## AgCu (space group #221)
PBEsol results
remark: without LO-TO splitting
highest optical phonon frequency at Γ: 200 1/cm

## B₂PAs (space group #115), -3.6% strain along [100], no Poisson relaxation
DSH results
computed electronic band gap: 1.40 eV

## InGa₅AlP₇ (space group #160)
r2SCAN+D3(BJ) results
remark: doubtful: it includes the strain energy of another functional's geometry
formation enthalpy: -0.51 eV/atom

## Au5Ag (space group P4/mmm)
r2SCAN results
formation enthalpy: -0.02 eV/atom

## InAlSb2 (space group P3m1), -1.5% biaxial strain in the (0001) plane
PBEsol results
volume per atom: 31.1 A^3/atom

## PdNiCuIn (space group I-4m2)
optB88-vdW results
density of states within about 0.2 eV of the Fermi energy: 0.323 states/eV per atom
average Fermi velocity: 7.865 10⁵ m/s

## stannite-type Cu₂ZnGeSe₄, (001) plane strained biaxially by +2%
PBEsol results
remark: without LO-TO splitting
highest optical phonon frequency at Γ: 252 1/cm

## CdTaN2 (space group P4/mmm)
TPSS results
remark: doubtful: it includes the strain energy of another functional's geometry
formation enthalpy: -0.01 eV/atom

## Sc₃MgIn₂ (space group #123)
PBEsol results
elastic constant C33: 79.70 GPa
elastic constant C44: 66.02 GPa
Drude plasma energy ħω_p averaged over directions: 2.591 eV
unscreened plasma energy in the basal plane: 2.877 eV
ωp ∥ c: 1.893 eV
orientationally averaged ρλ figure of merit: 22.43 10⁻¹⁶ Ω m²

## Mg₅PdIn (space group #123)
r2SCAN-L results
density of states within about 0.2 eV of the Fermi energy: 0.334 states/eV per atom

## K₃OI (space group #221)
SevenNet-0 (machine-learned potential) results
formation enthalpy: -1.32 eV/atom

## MoW₂RuCN (space group #44)
r2SCAN results
volumetric mass density: 13.62 g/cm3
mean nearest-neighbour (NN) spacing: 2.086 angstrom
avg. distance from Mo to its 3 NNs: 2.122 angstrom
avg. distance from W to its 3 NNs: 2.090 angstrom

## SrCoO₆Br (space group #149), in the unit cell of SrCoO₆I
LDA+U results
remark: without LO-TO splitting
highest optical phonon frequency at Γ: 682 1/cm

## ordered Ba₀.₅Sr₀.₅MoO₄ (space group #6), +1.6% equibiaxial strain in (100), other strain components zero
DSH results
computed direct gap Eg,dir: 7.684 eV
measured: Ba0.5Sr0.5MoO4 (alloy, I41/a): band gap 4.71 eV (nanostructure, UV-visible absorption)

## HfNiCu (space group #107)
r2SCAN results
formation enthalpy: -0.33 eV/atom

## ordered MgS₀.₆Se₀.₂Te₀.₂ (space group #44), [100], [010] shear strain component = +6.75%
MS0 results
strain energy: 4.763 meV atom⁻¹
shear stress component: 0.896 GPa

## LaYRu₂Co₂B₄ (space group #21), uniaxially strained by +1.5% along [100]
HSE06 results
computed electronic band gap: 0.00 eV

## Gd₂BiO₂ (space group #139), uniaxially strained by +1% along [001]
r2SCAN results
computed electronic band gap: 0.00 eV

## PbSnS₂ (space group #166), (0001) plane strained biaxially by +1.5%
r2SCAN results
remark: without LO-TO splitting
highest optical phonon frequency at Γ: 226 1/cm

## K2MgGeSe4 (space group I-42m)
r2SCAN+D3(BJ) results
computed electronic band gap: 2.40 eV

## Ti2AlN (space group P63/mmc), -0.5% biaxial strain in the (0001) plane
PBEsol results
volume per atom: 12.8 A^3/atom

## LaMnFeGe₂ (space group #119)
PBEsol results
remark: without LO-TO splitting
highest optical phonon frequency at Γ: 296 1/cm

## MgMoN₂ (space group #194), (101̄0) plane strained biaxially by +3%
PBEsol+DMFT results
computed electronic band gap: 1.01 eV

## AlSe (space group P63/mmc)
PBEsol+D3(BJ) results
density of states within about 0.2 eV of the Fermi energy: 0.319 states/eV per atom
average Fermi velocity: 7.630 10⁵ m/s
total energy with respect to the R3m structure: 170.8 meV atom⁻¹

## ScAl₂CNO (space group #166), uniaxially strained by -1.5% along [112̄0]
SevenNet-l3i5+D3(BJ) (machine-learned potential) results
strain energy: 2.190 meV atom⁻¹
tension-positive uniaxial stress: -4.244 GPa

## CaMgSbCl (space group R-3m), on the lattice of CaMgAsCl
HSE06+D3 results
mean nearest-neighbour (NN) spacing: 2.716 angstrom
average nearest-neighbor distance at the 7-coordinate Sb site: 2.912 angstrom

## ScPtIn (space group #189)
PBEsol results
volume per atom: 19.0 A^3/atom

## ordered BeZn₁.₅Cd₀.₅Se₀.₅S₁.₅Te (space group #1)
PET-MAD-S 1.6+D3(BJ) (machine-learned potential) results
volume per atom: 21.3 A^3/atom

## Mo₂RhAl₉ (space group #149)
PET-MAD-S 1.6 (machine-learned potential) results
volume per atom: 15.0 A^3/atom

## Zn₂SnS₄ (space group #82)
RS-DDH results
computed direct gap Eg,dir: 2.786 eV

## Pd2Ni4ZnCd5 (space group I4/mmm), at 4.5 GPa
r2SCAN results
remark: without LO-TO splitting
highest optical phonon frequency at Γ: 246 1/cm

## TiVC (space group #166)
SG4 results
formation enthalpy: -0.58 eV/atom